DFT results

With DFT (r2SCAN), we obtain for zinc mercury vanadium oxide (Zn3HgV4O14) (C2, No. 5) (remark: doubtful: the cell and its end members may not have kept one structure) an enthalpy of mixing ΔH_mix from the C2/m end members Zn2V2O7 and Hg2V2O7 of 7.338 meV/atom.
With DFT-LDA, we obtain for niobium tungsten molybdenum telluride (NbW2MoTe8) (P3m1, No. 156) an electronic density of states near the Fermi level (within about 0.4 eV) of 0.290 states/eV per atom.
Calculations on the (001) surface of KICl2 (C2/c) (17.3 Å film) with hybrid DFT (HSE06) yield a computed minimum vertical band gap of 3.542 eV.
With N12-SX, we obtain for Y4Zn2SnSiN8 (Cm) a computed bandgap energy of 1.87 eV.
With DFT (r2SCAN), we obtain for a substitutional Zr impurity at the Cu site (Zr(Cu)) in Cu2CdSiS4 (Pmn2_1, No. 31) (doped with 12.5% zirconium) a computed max. energy gap near E_F of 0.551 eV and a computed electronic gap between occupied and empty levels of 0.237 eV. Experiment gives undoped Cu2CdSiS4 (orthorhombic, Pmn21) a band gap of 2.45 eV.
With DFT (PBEsol), we obtain for the (101) facet of intermetallic NbRh (P4/mmm, No. 123) (9.1-Å-thick slab) a WF of 4.67 eV.
Calculations on a neutral Al vacancy in Rh3CuAl2 (P4/mmm) (24-atom cell, from the pure elements) with hybrid DFT (HSE06) (remark: doubtful: it includes the strain energy of another functional's geometry) yield a formation enthalpy of 4.82 eV.
Calculations on hafnium titanium tantalum silicide (Hf3TiTa4Si4) (Amm2, No. 38) with SG4 yield an electronic density of states near the Fermi level (within about 0.4 eV) of 0.500 states/eV per atom and an enthalpy of mixing ΔH_mix from the I4/mmm end members TiTaSi and HfTaSi of 8.943 meV/atom.
Calculations on C40 CrSi2 with DFT (PBEsol) yield a computed max. energy gap near E_F of 0.337 eV and a computed electronic gap between occupied and empty levels of 0.337 eV. In the lab, it shows a band gap of 0.35 eV (C40, single crystal).
With DFT (r2SCAN), we obtain for a neutral Te interstitial in SrCuTeO6 (P312) (27-atom cell, from the pure elements) (remark: doubtful: the cells may differ in a second way, such as a distortion that only some of them made, so their differences needn't come from the stated change) a formation enthalpy of -3.72 eV.
Calculations on neutral Mn on the Sn site (Mn(Sn)) in intermetallic Zr6MnSn2 (P-62m, No. 189) (27-atom supercell, referenced to the pure elements) with PET-OMat-S (machine-learned potential) yield a formation enthalpy of 2.08 eV.
With r2SCAN+SOC, we obtain for a neutral Ga-on-Ir antisite in Ti3Ir2CuGaAl2 (Amm2) (27-atom cell) an electronic density of states near the Fermi level (within about 0.4 eV) of 0.531 states/eV per atom.
With mBEEF, we obtain for radium iridium platinum selenide (RaIrPtSe6) (P312, No. 149) (remark: doubtful: it includes the strain energy of another functional's geometry) an enthalpy of formation of -0.47 eV per atom.
Calculations on TaW3S7Se (Pm, No. 6) with r2SCAN+D3(BJ) yield an electronic density of states near the Fermi level (within about 0.4 eV) of 0.243 states/eV per atom.
Calculations on a (100)-oriented film of intermetallic Ti7Nb3 (around 13 Å in thickness, indices relative to the ordered structure's axes, outermost Ti exchanged for Ta) with DFT-LDA yield an electronic density of states near the Fermi level (within about 0.2 eV) of 1.673 states/eV per atom.
Calculations on intermetallic La3YPtCu3 (Pmm2, No. 25) with MACE-MPA-0 (machine-learned potential) yield a polycrystalline transverse sound velocity of 1.392 km/s and a θ_D from elastic constants of 160.5 K.
With DFT (PBEsol), we obtain for a substitutional Sb impurity at the In site (Sb(In)) in TlSe-type InGaTe2 (1-in-8 replacement) (remark: doubtful: the cell's symmetry or starting geometry may have kept it from a lower structure) an energy of substitution of 1.26 eV.
With r2SCAN+D3(BJ)-ATM, we obtain for the (11-20) surface of HfTaVC2 (R3m) (7.8 Å film) a γ_surf of 3.47 J/m^2.
With r2SCAN+rVV10, we obtain for V substituting for Ti in D019 Ti3In (P63/mmc) (1 in 18) an electronic density of states near the Fermi level (within about 0.4 eV) of 1.069 states/eV per atom.
With DFT (r2SCAN), we obtain for the (101) facet of intermetallic Zr4TiZn (P4/mmm, No. 123) (6.0-Å-thick slab) a γ_surf of 1.88 J/m^2.
With hybrid DFT (HSE06), we obtain for the (0001) facet of intermetallic Sc4Rh2Ga (R-3m, No. 166) (21.8-Å-thick slab) a computed bandgap energy of 0.00 eV.
Calculations on Pt2GeBi (Pbcm) with DFT (r2SCAN) yield a unit-cell parameter a of 8.091 Å, a lattice parameter b of 7.148 Å, a unit-cell edge length c of 5.525 Å, a crystal density of 13.96 g/cm^3, an average nearest-neighbor distance of 2.616 Å and a smallest interatomic separation of 2.537 Å.
Calculations on a neutral C vacancy (site 2 of 6) in Cr3WMo2C6 (P3m1) (48-atom cell) with hybrid DFT (HSE06) yield an electronic density of states near the Fermi level (within about 0.4 eV) of 0.205 states/eV per atom.
Calculations on Zr substituting for Y in YScB4 (P6/mmm) (1 in 9) with DFT (r2SCAN) yield a unit-cell parameter a of 3.208 Å, a unit-cell edge length c of 7.378 Å, a mean dopant–neighbour distance over the 12 closest atoms of 2.658 Å and an atomic volume change ΔΩ/Ω_0 of -0.906 %.
Calculations on francium lithium mercury sulfide (FrLiHgS2) (I-4m2, No. 119) with DFT (PBEsol) yield a Hill shear modulus of 16.94 GPa, an aggregate Young's modulus Y (VRH) of 42.46 GPa, an elastic stiffness coefficient c11 of 62.89 GPa and an elastic stiffness coefficient c12 of 11.63 GPa.
With hybrid DFT (HSE06), we obtain for a substitutional Al impurity at the Ga site (Al(Ga)) (11-fold site) in intermetallic CoGa2 (P2_1/m, No. 11) (1-in-24 replacement) an electronic density of states near the Fermi level (within about 0.4 eV) of 0.223 states/eV per atom.
With MACE-MPA-0 (machine-learned potential), we obtain for barium germanide (BaGe2) (P6/mmm, No. 191) a V/N of 29.5 A^3/atom. When BaGe2 (I41/amd) is measured, the volume is 27.93 Å³/atom (diffraction).
Calculations on W2Mo2SeTe7 (Cm, No. 8) with M05 yield a computed bandgap energy of 1.91 eV.
Calculations on a substitutional Mo impurity at the Zn site (Mo(Zn)) (site 1 of 3) in 6H-ZnS (P6_3mc, No. 186) (1-in-18 replacement) with TASK yield a computed max. energy gap near E_F of 1.918 eV and a computed electronic gap between occupied and empty levels of 0.938 eV. In the lab, undoped ZnS (6H, P63mc) shows a band gap of 3.84 eV.
With optPBE-vdW, we obtain for a substitutional Sc impurity at the Cu site (Sc(Cu)) in CuBC4N4 (P-43m, No. 215) (1-in-4 replacement) a cell spin magnetic moment of 1.998 μB and a largest atomic spin magnetic moment of 0.706 μB.
With DFT (r2SCAN), we obtain for the (001) surface of CuP2 (P21/c) (10.3 Å film) a WF of 5.35 eV.
With rigid-ion Morse (force field), we obtain for Mg5Zn7Ge6O24 (P1, No. 1) a polycrystalline transverse sound velocity of 2.709 km/s and a θ_D from elastic constants of 383.7 K.